Task: estimate the DFT (PBEsol) result for rocksalt MgSe ([111] axis strained by -3%, remaining dimensions unchanged) (remark: without LO-TO splitting).
Answer: top zone-centre optical mode 211 cm^-1

Task: estimate the PET-OMat-S (machine-learned potential) result for tetragonal Co2NiAl (space group #123) (ε_[110] = -3%, uniaxial).
Answer: lowest ω_opt(Γ) (< 0 if imaginary) 175.6 cm^-1

Task: estimate the DFT (LDA) result for orthorhombic Ti4Mo3Rh (space group #47).
Answer: density of states within about 0.2 eV of the Fermi energy 1.180 states/eV per atom

Task: estimate the hybrid DFT (HSE06) result for tetragonal BaRh2GaAs (space group #107).
Answer: heat of formation -1.0 eV/atom

Task: estimate the DFT (LDA) result for orthorhombic In4BSb5 (space group #44) (+1% biaxial strain parallel to (001)).
Answer: density of states within about 0.2 eV of the Fermi energy 0.058 states/eV per atom

Q: What does GFN1-xTB (tight binding) give for trigonal Sn6SiC (space group #156)?
A: The atomic volume is 26 Å^3/atom.

Q: What does DFT (PBEsol) give for rhombohedral Mg3AlGaO6 (space group #160) (remark: without LO-TO splitting)?
A: The top zone-centre optical mode is 695 cm^-1.

Q: What does MEAM (force field) give for cubic Laves phase TiCo2 (+2% biaxial strain parallel to (110))?
A: The lowest ω_opt(Γ) (< 0 if imaginary) is 87.86 cm^-1.

Task: estimate the DFT (PBEsol) result for rhombohedral HfMoGe2 (space group #166).
Answer: elastic Debye temperature θD 286.2 K

Q: What does PET-OMat-S+D3(BJ) (machine-learned potential) give for tetradymite-type Bi2Se2Te (remark: without LO-TO splitting)?
A: The top zone-centre optical mode is 164 cm^-1.
In the lab, Bi2Se2Te (R-3m) shows a highest zone-centre phonon of 159 cm⁻¹ (rhombohedral tetradymite-type, 300 K, polarised micro-Raman).

Task: estimate the DFT (PBEsol) result for GaAl5P3Bi3 (space group Pmm2).
Answer: atomic volume 25 Å^3/atom

Task: estimate the evGW0@r2SCAN result for monoclinic NaTlIn2Cl4 (space group #10).
Answer: computed smallest direct gap 2.994 eV

Q: What does optB88-vdW give for hexagonal Zr6NiGa2 (space group #189) (P = 2 GPa)?
A: The density of states within about 0.2 eV of the Fermi energy is 1.122 states/eV per atom.

Task: estimate the PET-OMat-S (machine-learned potential) result for wurtzite BP.
Answer: lowest ω_opt(Γ) (< 0 if imaginary) 212.7 cm^-1

Task: estimate the hybrid DFT (HSE06) result for orthorhombic Ca4Au4Sb3As (space group #44).
Answer: heat of formation -0.9 eV/atom

Q: What does DFT (r2SCAN) give for Li2YO6I (space group R-3) (at 16 GPa)?
A: The cell length a is 4.939 angstrom, the c is 14.68 angstrom, the density is 5.231 g cm⁻³, the mean nearest-neighbour (NN) spacing is 1.882 angstrom, the shortest Li–X distance (X in the first shell) is 1.848 angstrom and the longest center-to-vertex distance in the Li coordination polyhedron is 1.848 angstrom.